DFT results

[r²SCAN] Al2Si2Te7 [C2]: calculated smallest direct gap = 1.32 eV
[an estimate of Ce³⁺'s light (PBEsol ΔSCF and a learned potential's force constants)] Gd13Sc3O24 [#148], site: Gd1: estimated Ce³⁺ Stokes shift = 0.41 eV, estimated bandwidth of each component of the Ce³⁺ emission doublet at 300 K = 275 meV
[r²SCAN] NaCa3Hf4N8 [#166] (remark: the magnetic order is undecided): maximum on-site magnetic moment = 0.10 μB, volume magnetization μ0M = 0.04 T, absolute value of the spin polarization at EF = 37 %
[r²SCAN] Li2GaAlGe2 [#115]: magnetic moment per atom = 0.00 μ_B/atom